Compound  Symmetry  Case  Method  Calculated direct band gap [eV]  measured
silicon dioxide  Pnma, No. 62  -  TPSS  6.039  SiO2 (P42/mnm): optical gap 8.75 eV (single crystal, 290 K, optical absorption threshold)
hexagonal lanthanum oxysulfide  P-3m1, No. 164  ε_[0001] = -1.2%, uniaxial  HSE06@PBE  4.924  -
In3GaSe3S  P3m1, No. 156  -  GW (G0W0 from PBE)  1.021  -
Sn2ZnO3  Cmm2, No. 35  -  PBE0@PBE  2.527  -
1T-tin(IV) selenide  P-3m1, No. 164  -  PBE+D3(BJ)  0.804  smallest direct gap 1.62 eV (CdI2 type, single crystal, 300 K, forbidden direct transitions, optical absorption edge)
cubic perovskite cesium germanium tribromide  -  -  PBEsol0  2.111  -
In2GaN3  Cm, No. 8  ε_[001] = -1.2%, uniaxial  r²SCAN+D4  0.401  -
CaMgS2  R-3m, No. 166  -  revPBE  3.529  -
HZO  P-4m2, No. 115  9 GPa  HSE06@PBE  6.479  -
SnSi3O8  C2  -  HSE06@PBE  5.291  -
In2AlN3  C2/m  -  PBE  1.007  -
WMoTe4  -  freestanding sheet, biaxially strained in plane by +2.4%  HSE03  1.274  -
SnGeSeTe  -  freestanding sheet  PBE  0.988  -
Cd3S2Se  Cm, No. 8  ε_biax = -0.75% in the (100) plane  PBEsol  0.791  -
Na2TaNbO6  R3, No. 146  -  PBE  4.311  -
Al3P2As  Pmm2, No. 25  -  r2SCAN  1.796  -
WMo3S8  Pmm2, No. 25  ε_biax = +3% in the (010) plane  PBE0@PBE  2.414  -
Sr2TiSnO6  Fm-3m, No. 225  -  PBEsol  3.261  -
GaAlN2  P3m1, No. 156  ε_biax = -0.75% in the (11-20) plane  LDA  3.248  -
Zn2ZrTiO6  C2/m, No. 12  ε_biax = +1% in the (001) plane  PBEsol  2.632  -
InHF2  P4/mmm, No. 123  +3% (001) biaxial strain, out-of-plane dimension fixed  HSE06@PBE  3.397  -
cubic rubidium lead triiodide  Pm-3m, No. 221  -  GW (G0W0 from PBE)  2.189  -
In8TeSeS6  Cm, No. 8  -  HSE06@PBE  2.103  -
Ga3Al2P5  R3m, No. 160  in the unit cell of Ga3Al2As5  r2SCAN  1.618  -